Computed values

| Compound | Space group | System | Theory | Remark | Result | experiment |
|---|---|---|---|---|---|---|
| AgAu2N | P4/mmm | - | DFT-PBEsol | - | bulk modulus 108 GPa | - |
| In5AlN6 | R3 | -2.4% biaxial strain in the (0001) plane | PET-OMAD-S (machine-learned potential) | - | volume 14 Å³ per atom | - |
| monoclinic Y2Ta2O9 | C2/m | - | vdW-DF2 | - | computed band gap 0.0 eV | - |
| SnS | - | atomically thin sheet, isotropic in-plane strain of +1.5% | DFT (LDA) | - | hole mass (harmonic mean over directions) 0.181 m_e | - |
| hexagonal NdFeNi4 | P-6m2 | -2.4% axial strain in the [0001] direction | DFT-PBEsol | - | density of states within about 0.2 eV of the Fermi level 2.302 states/eV per atom; spin polarisation near the Fermi level 33.78 %; largest spin moment on one atom 2.843 μB; energy relative to the unstrained cell -13.11 meV/atom; uniaxial stress, positive in tension -5.691 GPa | - |
| monoclinic IrPt2Ni5Si8 | Pm | +2.4% (001) biaxial strain | PET-MAD-S 1.6 (machine-learned potential) | - | energy relative to the unstrained cell 14.67 meV/atom; mean in-plane stress, positive in tension 7.229 GPa | - |
| TiNbN2 | P4/mmm | - | rev-vdW-DF2 | doubtful | mean Fermi velocity 7.419 10⁵ m/s | - |
| cubic PdAuAgIn | F-43m | +1.5% (111) biaxial strain | DFT-PBEsol | - | density of states within about 0.2 eV of the Fermi level 0.319 states/eV per atom; mean Fermi velocity 11.60 10⁵ m/s | - |
| tetragonal ThSbTe | P4/nmm | +0.5% (001) biaxial strain | DFT-PBEsol | - | volume 29 Å³ per atom | - |
| AgMnSi | F-43m | - | DFT-PBE | - | formation energy 0.4 eV per atom | - |
| rhombohedral Ge2Si3 | R3m | - | Tersoff (force field) | - | volume 21 Å³ per atom | - |
| monoclinic In3Al2GaP3As3 | Cm | -1% axial strain in the [001] direction | GLLB-SC | - | computed smallest direct gap 2.009 eV | - |
| rhombohedral Al4C2Ge | R3m | - | DFT-PBE | - | lattice constant a 3.230 Å; lattice constant c 33.92 Å; density 3.325 g/cm³; mean distance to the nearest neighbour 2.139 Å; shortest distance from C to its first shell of neighbours 1.892 Å; longest distance from C to its first shell of neighbours 2.139 Å | - |
| BiVTe3 | - | atomically thin sheet, lattice parameters set to BiSbTe3 values | HSE03 | - | computed band gap 0.6 eV | - |
| hcp Mg | P63/mmc | +2.25% uniaxial strain along [11-20] | PBE+D2 | doubtful | energy relative to the unstrained cell -0.050 meV/atom | - |
| trigonal HfZrCrN3 | P3m1 | - | SevenNet-l3i5 (machine-learned potential) | not the ground state; without LO-TO splitting | highest zone-center phonon 520 cm⁻¹ | - |
| orthorhombic CoCu3 | Cmmm | - | DFT-PBEsol | - | formation energy 0.1 eV per atom | - |
| rhombohedral AgAlTe2 | R3m | - | MACE-MPA-0 (machine-learned potential) | - | lowest optical phonon at the zone centre (negative if imaginary) 29.05 cm⁻¹ | - |
| Tl2NiFeF7 | Imma | - | PBE+U | - | lattice constant a 7.761 Å; lattice constant b 10.78 Å; lattice constant c 8.366 Å | - |
| hexagonal ScRuP | P-62m | - | DFT-PBE | - | volume 15 Å³ per atom | - |
| PbSiGe2 | P-4m2 | on the lattice of SnSiGe2 | SCAN | doubtful | density of states within about 0.2 eV of the Fermi level 0.065 states/eV per atom | - |
| orthorhombic Hf3WO8 | Pmmm | - | DFT-PBEsol | doubtful | density of states within about 0.4 eV of the Fermi level 0.391 states/eV per atom | - |
| rhombohedral Sn3Ge6Si | R3m | -1% (0001) biaxial strain | DFT-PBEsol | - | volume 26 Å³ per atom | - |
| AsSbSe2Te | - | atomically thin sheet | DFT-HSE06 | - | computed smallest direct gap 1.286 eV | - |
| Heusler MnPd2Ge | Fm-3m | - | DFT-r2SCAN | doubtful: it includes the strain energy of another functional's geometry | formation energy -0.4 eV per atom | - |
| tetragonal ZrSi5N8 | I-4 | - | PET-MAD-S 1.6 (machine-learned potential) | without LO-TO splitting | highest zone-center phonon 991 cm⁻¹ | - |
| monoclinic MoCu5 | Cm | - | DFT-r2SCAN | - | volume 12 Å³ per atom | - |
| Co4InGe | P-6m2 | - | BLYP | doubtful: it includes the strain energy of another functional's geometry | formation energy 0.4 eV per atom | - |
| erniggliite (Tl2As2SnS6) | - | +1.5% axial strain in the [0001] direction | DFT-PBE | - | mean transverse strain -0.142 % | - |
| orthorhombic Si4CGe3 | Amm2 | [100] axis strained by +3%, remaining dimensions unchanged | GFN1-xTB (tight binding) | - | density of states within about 0.2 eV of the Fermi level 0.150 states/eV per atom; energy relative to the unstrained cell 5.834 meV/atom; uniaxial stress, positive in tension 3.405 GPa | - |
| L10 NiFe | - | under an applied pressure of 10 GPa | PW91 | - | volume 11 Å³ per atom | NiFe (P4/mmm) at ambient pressure: volume 11.49 Å³/atom (diffraction) |
| orthorhombic CaSrTi2O6 | Amm2 | - | DFT-PBE | - | electron effective mass 0.65 electron masses | - |